DFT results

| formula | space group | case | observed | theory | remark | volume per atom [Å³/atom] |
|---|---|---|---|---|---|---|
| tetragonal MnFePd$_3$Ni$_3$ | P4mm, no. 99 | biaxially strained by -0.5% in the (001) plane | - | MACE-MPA-0 (machine-learned potential) | - | 13.2 |
| scheelite-type silver pertechnetate | - | uniaxial strain ε = +2% along [001] | unstrained AgTcO4 (I41/a): volume = 13.84 Å³/atom (100 K, diffraction) | r2SCAN | - | 13.6 |
| tetragonal lanthanum oxide iodide (LaOI) | P4/nmm, no. 129 | - | volume = 26.12 Å³/atom (diffraction) | PET-OMAD-S+D3(BJ) (machine-learned potential) | - | 24.3 |
| tetragonal EuNi$_2$As$_2$ | I4/mmm, no. 139 | biaxially strained by -0.8% in the (001) plane | - | PBE | - | 17.0 |
| hexagonal ZrReS$_2$Te$_2$ | P-6m2, no. 187 | - | - | PBE+D3(BJ) | - | 21.8 |
| monoclinic YAl$_2$Cu$_3$O$_6$ | C2/m, no. 12 | - | - | MACE-MPA-0+D3(BJ) (machine-learned potential) | - | 11.6 |
| monoclinic titanium orthosilicate (TiSiO$_4$) | C2, no. 5 | at p = 4 GPa | - | PET-OMat-S (machine-learned potential) | - | 15.4 |
| tetragonal Pb$_2$ZrNbO$_6$ | P4/mmm, no. 123 | at p = 12 GPa | - | LDA | - | 12.8 |
| monoclinic ZrTi$_3$O$_8$ | C2/m, no. 12 | biaxially strained by +2% in the (001) plane | - | rigid-ion Morse (force field) | - | 11.2 |
| Sn3Ge5 | Pm | +0.5% biaxial strain in the (001) plane | - | PBEsol | - | 27.5 |
| monoclinic W$_3$Ti$_4$MoSi$_8$ | Pm, no. 6 | biaxially strained by +0.8% in the (010) plane | - | SevenNet-l3i5 (machine-learned potential) | - | 14.6 |
| orthorhombic LiZr$_2$NiIn | Cmmm, no. 65 | - | - | MACE-MPA-0 (machine-learned potential) | - | 18.7 |
| PtSnV2Se8 | P3m1 | - | - | rev-vdW-DF2 | - | 22.1 |
| monoclinic Si$_3$C$_2$Ge | Cm, no. 8 | at p = 3 GPa | - | GFN1-xTB (tight binding) | - | 13.8 |
| CuInSe2 | P-4m2 | +2% biaxial strain in the (001) plane | unstrained CuInSe2 (I-42d): volume = 24.26 Å³/atom (diffraction) | PBEsol | - | 24.4 |
| MgCu2-type CaAl$_2$ | - | - | volume = 21.49 Å³/atom (diffraction) | SCAN | - | 21.1 |
| Ba3B2As4 | P212121 | at 8 GPa | - | PBEsol | - | 24.0 |
| trigonal Ge$_2$Ga$_2$Te$_5$ | P-3m1, no. 164 | biaxially strained by +0.8% in the (0001) plane | - | rev-vdW-DF2 | - | 27.3 |
| anatase TiO2 | I41/amd | - | volume = 11.37 Å³/atom (298 K, diffraction) | PET-MAD-S 1.6 (machine-learned potential) | - | 11.3 |
| monoclinic YSc$_2$AlN$_4$ | C2, no. 5 | - | - | PET-MAD-S 1.6 (machine-learned potential) | - | 11.5 |
| NiSnSb2 | R3m | - | - | LDA | - | 27.0 |
| orthorhombic lanthanum iron oxide | Pnma, no. 62 | - | volume = 12.14 Å³/atom (275 K, diffraction) | PET-OMat-S (machine-learned potential) | not the ground state | 12.6 |
| orthorhombic CoPdB | Ima2, no. 46 | - | - | PET-OMat-S (machine-learned potential) | - | 10.4 |
| L12 ScAl3 | Pm-3m | - | - | LDA | - | 16.4 |